First-principles data

Q: What does PBEsol give for intermetallic Pd2AgAuZn (Cmcm, orthorhombic)?
A: The bulk modulus is 163 GPa.

Q: What does PBEsol+DMFT give for a fluorine-on-oxygen substitution (FO) (site 2 of 2) in indium chromium aluminum oxide (In2CrAlO6) (R3, rhombohedral) (16.7% F doping)?
A: The largest lasting moment of a d shell in the paramagnet is 3.863 μB and the largest instantaneous moment of a d shell is 3.921 μB.

Task: estimate the mBEEF result for CuAgIn2Sn2Se8 (Imm2, orthorhombic) (remark: doubtful: it includes the strain energy of another functional's geometry).
Answer: energy of mixing from CuInSnSe4 and AgInSnSe4 in the Imma structure 5.788 meV/atom

Q: What does PBEsol give for the (10-10) surface of WMoC (P-3m1) (10.5 Å film)?
A: The computed band gap is 0.00 eV.

Task: estimate the N12 result for Y2AuIn8 (Cmmm).
Answer: density of states within about 0.4 eV of the Fermi level 0.419 states/eV per atom

Task: estimate the PBEsol+DMFT result for cobalt gold nitride (Co3AuN) (Pm-3m, cubic).
Answer: largest lasting moment of a d shell in the paramagnet 0.907 μB and largest instantaneous moment of a d shell 1.620 μB

Q: What does AM05 give for a chromium-on-aluminum substitution (CrAl) in chalcopyrite AgAlTe2 (1 of 10 replaced)?
A: The computed widest gap near the Fermi level is 0.904 eV and the computed gap between filled and empty levels is 0.000 eV.
Experiment gives undoped AgAlTe2 (I-42d) a band gap of 2.3 eV.

Q: What does mTASK give for a neutral aluminum vacancy defect (Va_Al) (site 2 of 2) in vanadium aluminum oxide (VAl4O7) (Cmcm, orthorhombic) (calculated in a cell of 48 atoms)?
A: The net spin moment of the cell is 9 μB and the largest spin moment on one atom is 2.817 μB.

Task: estimate the PBEsol result for a sulfur-on-phosphorus substitution (SP) in barium platinum phosphide (BaPt2P) (I4_1/amd, tetragonal) (1 of 8 replaced).
Answer: density of states within about 0.4 eV of the Fermi level 0.327 states/eV per atom

Task: estimate the HSE06 result for neutral antisite magnesium on the yttrium sublattice (MgY) (14-fold site) in intermetallic Mg2Y3Ag (P4/mmm, tetragonal) (24-atom supercell, referenced to the pure elements) (remark: doubtful: it includes the strain energy of another functional's geometry).
Answer: defect formation energy 0.32 eV

Task: estimate the PBEsol+D3 result for the (11-20) surface of gallium aluminum arsenide (GaAl2As3) (P3m1, trigonal) (4.0 Å thick film) (remark: doubtful: it includes the strain energy of another functional's geometry).
Answer: surface energy 0.82 J/m2

Task: estimate the r2SCAN+SOC result for intermetallic Ta5Cu (110) (C2/m, monoclinic) (6.4 Å thick film).
Answer: work function 4.07 eV

Task: estimate the PBEsol result for intermetallic Mn2Ni12AlCd (I4/mmm, tetragonal).
Answer: volume 11.2 Å³/atom

Q: What does HISS give for the (11-20) surface of InGaAl3Sb5 (R3m) (4.4 Å film)?
A: The electron affinity is 3.53 eV.

Task: estimate the GFN1-xTB (tight binding) result for the neutral oxygen interstitial (O_i) in Si3C (Cmcm, orthorhombic) (calculated in a cell of 32 atoms).
Answer: density of states within about 0.4 eV of the Fermi level 0.096 states/eV per atom

Q: What does r²SCAN give for a neutral scandium vacancy defect (VSc) in yttrium scandium gallium nitride (YScGa2N4) (P2/m, monoclinic) (calculated in a cell of 32 atoms)?
A: The mean outward shift of the defect site's first shell of neighbours is 0.153 Å and the largest shift of a host atom is 0.345 Å.